crystal, space group, measured, method, V/N [Å^3/atom]
SrB2O4, Pbcn, "volume = 12.26 Å³/atom (293 K, diffraction)", r2SCAN, 12.3
delafossite CoCuO₂, -, volume = 10.05 Å³/atom (diffraction), r2SCAN+U, 9.8
orthorhombic AlCuPt₄, "Cmmm, orthorhombic", -, r2SCAN, 14.2
MnTi7O16, P2/m, -, r2SCAN, 10.2
trigonal AlGa₂Pt₂, "P3m1, trigonal", -, r2SCAN+rVV10, 16.0
Ca7Ag16PdTe16, C2/m, -, HSEsol, 26.2
MoRe2C, P-3m1, -, revTPSS, 12.4
trigonal La₂S₂Te, "P3̄m1, trigonal", -, r2SCAN+rVV10, 30.1